We ran WC on Ti6AlSn in P-3m1 (m/n superlattice, m = 2, n = 2) and found that its calculated bandgap energy is 0.00 eV. In experiments on AlSb (zincblende, F-43m), the band gap is 1.6 eV (0 K). We ran DFT-LDA on AlSb (aluminium antimonide) in P6_3/mmc and found that its calculated bandgap energy is 0.00 eV. When Ta4MoWFe2 in P4/mmm (m/n superlattice, m = 1, n = 1) is calculated with r2SCAN meta-GGA, the calculated bandgap energy is 0.00 eV. When CoNiFeCu in Pmm2 (m/n superlattice, m = 1, n = 1) is calculated with r2SCAN meta-GGA, the calculated bandgap energy is 0.00 eV. When AgInSeS in Pm (m/n superlattice, m = 1, n = 1) is calculated with mTASK, the calculated bandgap energy is 0.00 eV. We ran optB86b-vdW on Os8AlGa in P4/n (2 + 2 superlattice) and found that its calculated bandgap energy is 0.00 eV. When CoAu2Ni2 in I4mm is calculated with HSE06 hybrid DFT, the calculated bandgap energy is 0.00 eV. When RbKCdO2 in I4mm is calculated with HSE06 hybrid DFT, the calculated bandgap energy is 2.99 eV. We ran DFT-LDA on Bi4TeSeS in R-3m (m/n superlattice, m = 2, n = 2) and found that its calculated bandgap energy is 0.00 eV. When Fe3Ir4Cu in P4/mmm is calculated with DFT (PBEsol) (remark: not the ground state), the calculated bandgap energy is 0.00 eV. We ran HSE06 hybrid DFT on BaCaZn2Bi2H2 in Pm (m/n superlattice, m = 1, n = 1) and found that its calculated bandgap energy is 1.03 eV. When Ni2PdPtSi2 in P21/m (2 + 2 superlattice) is calculated with DFT (PBEsol), the calculated bandgap energy is 0.00 eV. We ran OFR2 on W4BC in P2/c (m/n superlattice, m = 1, n = 1) and found that its calculated bandgap energy is 0.00 eV. When Y2TaNbO8 in P2/c (m/n superlattice, m = 2, n = 2) is calculated with HSE06 hybrid DFT, the calculated bandgap energy is 5.31 eV. In the lab, TaRh (phase not stated) shows a band gap of 0 eV (a metal, no gap). When TaRh in Pmma is calculated with HSE06 hybrid DFT, the calculated bandgap energy is 0.00 eV. When RbHTe in P2_1/m is calculated with DFT (PBEsol), the calculated bandgap energy is 2.29 eV. We ran HSE06 hybrid DFT on HfTiInAl in P4mm and found that its calculated bandgap energy is 0.00 eV. When CrFe2Co in I-4m2 is calculated with PBEsol+DMFT, the calculated bandgap energy is 0.00 eV. When YOs2 (P63/mmc) is measured, the band gap is 0 eV (a metal, no gap). We ran LDA+SOC on YOs2 in Fd-3m and found that its calculated bandgap energy is 0.00 eV. We ran OFR2 on U2AsPS2 in P4/nmm (1 + 1 superlattice) and found that its calculated bandgap energy is 0.00 eV. We ran HSE06 hybrid DFT on InBAl4P2Sb4 in Pmm2 (m/n superlattice, m = 1, n = 1) and found that its calculated bandgap energy is 0.26 eV. When Cs3RbSn4Bi2Sb2 in Pm (m/n superlattice, m = 2, n = 2) is calculated with HSE06 hybrid DFT, the calculated bandgap energy is 0.33 eV. When NaAgCdSe2 in P3m1 is calculated with r²SCAN-L (remark: doubtful: the gap is so narrow that the bands may be crossed or inverted), the calculated bandgap energy is 0.13 eV. We ran HISS on CdHgZn4Se2Te4 in C222 (m/n superlattice, m = 2, n = 2) and found that its calculated bandgap energy is 0.69 eV.